Calculated properties

demicheleite-(I) (bismuth sulfoiodide); r²SCAN+D3(BJ); a-axis length 8.595 angstrom; length of lattice vector b 4.172 angstrom; length of lattice vector c 10.39 angstrom; mass density 6.556 g/cm³; mean distance to the closest neighbouring atom 2.799 angstrom [measured: a = 8.513, b = 4.176, c = 10.262 Å (powder X-ray diffraction, on the paper's own axes), density 6.87 g/cm³ (298 K, X-ray)]